r2SCAN predicts that Al3BP3As (Pmm2) has a mean atomic volume of 18.6 A^3/atom.
HSE06 predicts that Sn₅Ge₄C₃ (#8) (remark: doubtful) has a near-Fermi-level density of states (DOS, window half-width ≈ 0.4 eV) of 0.227 states/eV per atom.
MACE-MPA-0+D3(BJ) (machine-learned potential) predicts that CdSbSe₃ (#148) has a mean atomic volume of 27.5 A^3/atom.
PET-OMAD-S (machine-learned potential) gives ordered ScSb₀.₅P₀.₅ (#194) an E_f of -1.28 eV atom⁻¹.
BEEF-vdW gives HgMg₅S₃Se₃ (#156) a mean atomic volume of 25.8 A^3/atom.
r2SCAN+D3(BJ) gives NbSe₂Br₂ (#12) (on the lattice of NbSe2I2) (remark: without LO-TO splitting) an ω_max(Γ) of 342 cm⁻¹.
SevenNet-l3i5 (machine-learned potential) gives magnesium zinc hafnium oxide (Mg₃Zn₃HfO₈) (#12) a mean atomic volume of 11.0 A^3/atom.
HSE06+D3(BJ) predicts that ordered Zr₀.₅Ti₀.₅S₃ (#6) (+1.8% shear strain between [010] and [001]) has a softest optical mode frequency at q = 0 (negative if unstable) of 85.10 cm⁻¹.
OFR2 predicts that lead germanide (PbGe₄) (#160) (remark: doubtful: it includes the strain energy of another functional's geometry) has an E_f of 0.16 eV atom⁻¹.
SevenNet-0 (machine-learned potential) gives ordered Cs₀.₅K₀.₅H (#160) an E_f of -0.18 eV atom⁻¹.
PET-OMAD-S (machine-learned potential) gives La2AgCd3 (P-6m2) an incompressibility of 54 GPa.
r2SCAN gives spinel CdIn₂O₄ (#227) (-1.2% biaxial strain in the (111) plane) a softest optical mode frequency at q = 0 (negative if unstable) of 80.75 cm⁻¹.
HSE06 gives Ga₂NP (#160) (-2% uniaxial strain along [1-100]) a computed band-gap energy of 0.00 eV.
PBEsol predicts that ZrNbCr4 (F-43m) has a mean atomic volume of 14.0 A^3/atom.
mBEEF predicts that AgIn₂AsTe₂ (#119) has an E_f of -0.36 eV atom⁻¹.
LDA predicts that Sr2MgTeO6 (C2/m) (remark: doubtful: it includes the strain energy of another functional's geometry) has an E_f of -2.71 eV atom⁻¹.
PBEsol predicts that ordered Ba₀.₅Ca₀.₅Se (#194) has a computed band-gap energy of 1.62 eV.
r2SCAN gives palladium aluminum oxide (PdAlO₂) (#166) (remark: without LO-TO splitting) an ω_max(Γ) of 770 cm⁻¹.
HSE06 predicts that CsMgAs (C2/m) has a computed minimum direct band gap of 1.222 eV.
MACE-MPA-0 (machine-learned potential) predicts that epsilon1-Cu₃Ge (-1.5% uniaxial strain along [001]) (remark: without LO-TO splitting) has an ω_max(Γ) of 209 cm⁻¹.
PBEsol predicts that Ga₆N₅As (#157) has an E_f of -0.40 eV atom⁻¹.
r2SCAN predicts that β-BeO (-1.2% biaxial strain in the (100) plane) has an E_strain of 3.064 meV per atom and a mean in-plane stress (negative in compression) of -5.357 GPa.
PBEsol predicts that MgGePN (#24) has an average electron effective mass of 0.12 m0.
HSE06 gives Ag2HgGeSe2Te2 (Fmm2) (-3% uniaxial strain along [100]) a computed minimum direct band gap of 0.262 eV, an E_strain of 3.013 meV per atom and a σ (uniaxial, tension positive) of -1.111 GPa.
HSE06 gives Y2In2GaN5 (R-3m) (-0.75% biaxial strain in the (10-10) plane) a lattice parameter along the a axis of 3.341 Å, a c-axis length of 39.14 Å, a crystal density of 7.260 g/cm3, an average nearest-neighbor distance of 2.294 Å, a shortest N–X distance (X in the first shell) of 2.210 Å and a longest N–X distance (X = first-shell neighbor) of 2.370 Å.
PBEsol gives MgGa2SeSTe2 (P1) an average electron effective mass of 0.20 m0.
LDA predicts that Zr₅Al intermetallic (#65) (remark: doubtful: it includes the strain energy of another functional's geometry) has an E_f of -0.16 eV atom⁻¹.
HSE06 gives manganese molybdenum sulfide (MnMo₃S₈) (#166) (remark: doubtful: it includes the strain energy of another functional's geometry) a mixing enthalpy with respect to R3̄m MnS₂ and R3̄m MoS₂ of 66.50 meV per atom.
PBEsol on HSE06 bands + spin-orbit coupling gives ordered AlP₀.₅As₀.₅ (#115) (remark: doubtful) a hole drift mobility μp (∥ c, T = 300 K) of 145.0 cm²/(V s).
PBEsol gives CsPS2 (R-3m) an average electron effective mass of 0.22 m0.
PET-MAD-S 1.6 (machine-learned potential) gives aluminum antimonide (AlSb) (#136) a mean atomic volume of 30.9 A^3/atom. In experiments on AlSb (F-43m), the volume is 28.86 Å³/atom (diffraction).
r2SCAN gives ordered AlP₀.₂₅As₀.₅Sb₀.₂₅ (#111) a directionally averaged hole effective mass (harmonic mean) of 0.269 m0.